At the r2SCAN level, LaBi2O4I in P4/mmm (temperature: 300) shows a lattice thermal conductivity in its best direction at 300 K by the Boltzmann equation in r2SCAN of 6.73 W/(m K), a lattice thermal conductivity in its worst direction at 300 K by the Boltzmann equation in r2SCAN of 1.25 W/(m K), a ratio of the best direction's lattice thermal conductivity to the worst's at 300 K by the Boltzmann equation in r2SCAN of 5.40, a mean lattice thermal conductivity with one isotope of each element at 300 K by the Boltzmann equation in r2SCAN of 4.90 W/(m K), a mean width of the phonons, as a share of their frequency, in r2SCAN at 300 K of 3.5 % and a share of the lattice thermal conductivity that is tunnelling between modes in r2SCAN at 300 K of 4 %. At the r2SCAN level, IrIn2 in Fddd shows a net moment of 0.00 μB per atom. At the phonons alone in r2SCAN, at 300 K level, dinickel boride (Ni2B) in Fm-3m shows a mean free path of electrons at 300 K in r2SCAN of 16.9 nm. At the PBE level, LuPd2Zn3 in P6/mmm shows an energy of formation of -0.60 eV per atom. According to r2SCAN, W2ReAlSi5 in I4mm has a net moment of 0.00 μB per atom. At the r2SCAN+rVV10 level, lithium hafnium chloride (Li2HfCl6) in P-31m shows a density of 3.36 g/cm³, an energy above competing phases of -30 meV/atom and a cohesive energy of 4.16 eV/atom. According to HSE06, antifluorite dirubidium oxide has a computed band gap of 2.68 eV. According to r2SCAN+rVV10, CsMn4As3 in P4/mmm has a net moment of 0.00 μB per atom. According to Boltzmann equation in r2SCAN, scheelite-type PbWO4 in I41/a (temperature: 300) has a mean lattice thermal conductivity at 300 K by the Boltzmann equation in r2SCAN of 1.44 W/(m K), a lattice thermal conductivity in its worst direction at 300 K by the Boltzmann equation in r2SCAN of 1.33 W/(m K) and a ratio of the best direction's lattice thermal conductivity to the worst's at 300 K by the Boltzmann equation in r2SCAN of 1.12. At the PBEsol, Reuss's bound at 300 K level, Zr5HgBi3 in P63/mcm shows a Reuss bulk modulus at 300 K by PBEsol of 107.1 GPa. At the r2SCAN, of the electrons alone, at long wavelengths level, Li2Ge2O5 in Ccc2 shows a refractive index of 1.655 and a birefringence of 0.027. At the HSE06 level, hexagonal lithium zinc antimonide in P63mc shows a computed least direct gap of 0.94 eV, a density of 5.26 g/cm³ and an energy above competing phases of -47 meV/atom. Measurements on it find a density of 5.222 g/cm³ (GaGeLi type). At the PBEsol level, Zr5CuBi3 in P63/mcm shows a mean linear thermal expansion at 300 K in the full quasi-harmonic approximation by PBEsol of 10.8 10⁻⁶/K and a share of the other modes' expansion at 300 K that stiffening modes cancel, by PBEsol of 0.0 %. At the r2SCAN level, Lu3Nb2C5 in R-3m shows a bulk modulus of 202 GPa. At the r2SCAN level, SrGa2Br5F in P212121 shows a net moment of 0.00 μB per atom. According to r2SCAN, Li4CdN2 in Immm has an energy of formation of -0.30 eV per atom. At the r2SCAN level, 2H-SiC in P63mc (remark: without LO-TO splitting) shows a top optical phonon of 846 cm⁻¹. When SiC (3C (zinc blende), F-43m) is measured, the highest zone-centre phonon is 797.5 cm⁻¹ (292 K, FTIR reflectance). According to r2SCAN+rVV10, Bi2BrF7 in Cm has a net moment of 0.00 μB per atom. At the r2SCAN level, Ca5La4Pd6 in R3 shows a net moment of 0.00 μB per atom. According to r2SCAN+rVV10, sulvanite Cu3NbSe4 in P-43m has a volume of 22.1 Å³ per atom. According to phonons alone in PBEsol, at 300 K, ReTc in Pmma has a mean free path of electrons at 300 K of 4.5 nm. According to PBE, BaCaPb in P63/mmc has an energy of formation of -0.53 eV per atom. At the r2SCAN level, K2TeO3 in P-3 (temperature: 250) shows a lattice thermal conductivity in its best direction at 250 K by the Boltzmann equation in r2SCAN of 1.08 W/(m K), a mean lattice thermal conductivity with one isotope of each element at 250 K by the Boltzmann equation in r2SCAN of 1.01 W/(m K), a share of the heat-carrying phonons' scattering that is by four-phonon collisions at 250 K by the Boltzmann equation in r2SCAN of 27 %, a free path beyond which half of the heat is carried at 250 K by the Boltzmann equation in r2SCAN of 9.5 nm, a lattice thermal conductivity along a at 250 K by the Boltzmann equation in r2SCAN of 1.08 W/(m K) and a lattice thermal conductivity along b at 250 K by the Boltzmann equation in r2SCAN of 1.08 W/(m K). According to r2SCAN+rVV10, K2Na6Ni3Ga4 in C2/m has a volume of 29.8 Å³ per atom. At the PBE level, Sc2AuGe in Fm-3m shows a largest atomic moment of 0.15 μB, a magnetisation of 0.07 T, a size of the spin polarisation at Fermi level of 41 % and a lead of parallel spins over the best other order of 3 meV per magnetic atom. At the r2SCAN+rVV10 level, indium sulphide (In2S3) in Fddd shows a density of 4.78 g/cm³, an energy above competing phases of 26 meV/atom and a cohesive energy of 3.65 eV/atom. Experiment gives In2S3 (I41/amd) a density of 4.63 g/cm³ and a cohesive energy of 3.45 eV per atom (heats of formation). According to r2SCAN, ThCu2P2 in P-3m1 has a volume of 18.1 Å³ per atom. When it is measured, the volume is 18.18 Å³/atom (diffraction). According to r2SCAN, La3RhIr2Sn3 in P-62m has a net moment of 0.00 μB per atom. According to r2SCAN+rVV10, Cd3SnTe in P3m1 has a density of 7.01 g/cm³, an energy above competing phases of 139 meV/atom, a cohesive energy of 2.06 eV/atom and a states at Fermi level of 0.27 per eV per atom. At the r2SCAN's bands with HSE06's correction to the gap (without spin-orbit coupling) level, wurtzite beryllium sulphide (temperature: 300, carriers: electrons, doping: 19) shows a computed band gap of the bands used of 4.63 eV. At the PBEsol level, CsIrPtAs2 in I-4m2 shows a logarithmic mean energy of the phonons that couple of 9.8 meV, a London penetration depth without defects of 70 nm, a coherence length without defects of 76 nm, a spread of the superconducting gap over the Fermi surface of 106 % and a product of λ and the phonons' mean square energy of 141 meV². At the HSE06 level, strontium metaniobate (SrNb2O6) in P-3 (remark: without LO-TO splitting) shows a top optical phonon of 798 cm⁻¹.